Simulation summary

Fr4Mg2TeSe3 (Cm) | PBEsol0 | calculated band gap: 3.17 eV
Sc3AlGaN5 (Imm2) | DFT (LDA) | hole mass (harmonic mean over directions): 0.416 m_e
PuOF (P4/nmm) | DFT-r2SCAN (remark: doubtful) | density of states within about 0.2 eV of the Fermi level: 0.629 states/eV per atom | spin polarisation near the Fermi level: 100 %
C2Cl4N3Bi (Cmcm) | r2SCAN+D4 | density of states within about 0.4 eV of the Fermi level: 0.482 states/eV per atom
HfCoAl5 (P4/mmm) | DFT-r2SCAN | lattice constant a: 4.077 Å | lattice constant c: 6.617 Å | density: 5.623 g/cm³ | mean distance to the nearest neighbour: 2.542 Å
Pu2C3-type Y2C3, -3% uniaxial strain along [110] | DFT-PBEsol | volume: 13.3 Å³/atom
NaLaNi6O8 (R-3) | PBE+U | formation energy: -1.37 eV/atom
Hf2TiCrN4 (P2/m) | DFT-HSE06 | calculated band gap: 0.00 eV
HfGe2Si3N8 (Cc) | DFT-PBEsol (remark: doubtful) | hole mass (harmonic mean over directions): 1.736 m_e
HfPt2Se5Te (P3m1), +1.5% biaxial strain in the (0001) plane | r2SCAN+rVV10 | volume: 23.5 Å³/atom
Ni2Cu3Pt3Al2 (Pm) | DFT-r2SCAN | density of states within about 0.2 eV of the Fermi level: 0.526 states/eV per atom | spin polarisation near the Fermi level: -27.61 % | largest spin moment on one atom: 0.807 μB
Zr3NbAl2C2 (P-3m1), P-3m1 order with 17% unlike pairs | DFT-PBEsol | formation energy: -0.68 eV/atom
cubic perovskite BaSiO3 | SevenNet-l3i5+D3(BJ) (machine-learned potential) | formation energy: -2.58 eV/atom; vs experiment: BaSiO3 (P212121): formation enthalpy = -1628 kJ/mol (298 K, calorimetry)
1T-NbSe2 (P-3m1), +2.4% uniaxial strain along [11-20] | N12-SX | density of states within about 0.2 eV of the Fermi level: 0.472 states/eV per atom | mean Fermi velocity: 5.990 10⁵ m/s
Sc2MnCuSi4 (Amm2), on the lattice of Sc2MnCuGa4 | PBEsol+DMFT | largest lasting moment of a d shell in the paramagnet: 0.654 μB | largest instantaneous moment of a d shell: 2.036 μB | mass enhancement of the quasiparticles: 1.353
ZrMoN2 (P3m1) | DFT-r2SCAN | formation energy: -1.08 eV/atom
Cs2SO3 (P-3m1) | PET-OMAD-S (machine-learned potential) (remark: without LO-TO splitting) | highest zone-center phonon frequency: 927 cm-1
LiCd2GaS4 (I-4) | DFT-PBEsol | elastic Debye temperature: 264.4 K
Mn2PtPdNi2 (P4/mmm), at 6 GPa | DFT-PBEsol | density of states within about 0.2 eV of the Fermi level: 1.112 states/eV per atom | spin polarisation near the Fermi level: -9.96 % | largest spin moment on one atom: 3.484 μB | magnetocrystalline anisotropy (positive for an easy axis): 0.253 meV/atom | magnetocrystalline anisotropy per volume (positive for an easy axis): 3.233 MJ/m³ | orbital moment of the most magnetic element: 0.006 μB
RbUO3Cl (P2_1/m), +3% uniaxial strain along [100] | DFT-PBEsol | lowest optical phonon at the zone centre (negative if imaginary): 37.27 cm⁻¹ | mean electronic relative permittivity: 3.596 | long-wavelength refractive index (mean over directions): 1.896
ordered In0.8Ga0.2N (I-4), +2.4% biaxial strain in the (001) plane, other dimensions held | DFT (LDA) | calculated band gap: 0.00 eV; vs experiment: In0.8Ga0.2N (alloy, P63mc): band gap = 0.98 eV (film, 10 K, photoluminescence)
Pd3Nb2S8 (P-3m1) | HSE06+D3(BJ) | calculated band gap: 2.00 eV
ScGeTaO6 (P4_2nm) | revPBE0 | calculated band gap: 4.82 eV
HfTaV2Ge2 (P4mm) | LAK | formation energy: -0.53 eV/atom
AgTaO3 (C2/m) | DFT-r2SCAN | calculated smallest direct gap: 2.393 eV
Al6AsP5 (Cm), -1% uniaxial strain along [001] | DFT-r2SCAN | longest distance from As to its first shell of neighbours: 2.437 Å | mean transverse strain: 0.253 %
KBaBi (P-62m) | AM05 (remark: without LO-TO splitting) | highest zone-center phonon frequency: 151 cm-1
C10H10Cl4N2Pt (C2/m), at 1.5 GPa | r2SCAN+D3(BJ) | lattice constant a: 9.825 Å | lattice constant b: 11.50 Å | lattice constant c: 6.651 Å | density: 2.839 g/cm³ | mean distance to the nearest neighbour: 1.321 Å | shortest distance from C to its first shell of neighbours: 1.077 Å; vs experiment: C10H10Cl4N2Pt (C2/m): b = 11.695 Å (single crystal, 173 K, single-crystal X-ray diffraction, on the paper's own axes)
Mo6InSi (P4/mmm) | PET-OMAD-S (machine-learned potential) (remark: without LO-TO splitting) | highest zone-center phonon frequency: 298 cm-1
Mg (I4/mmm) | PBEsol+D3 | volume: 22.0 Å³/atom; vs experiment: Mg (P63/mmc): volume = 23.79 Å³/atom (diffraction)
SrCu2O4 (I4_1/a) | DFT-PBEsol | volume: 11.9 Å³/atom
Hf4O (Pm-3m) | MACE-MPA-0 (machine-learned potential) | formation energy: -1.11 eV/atom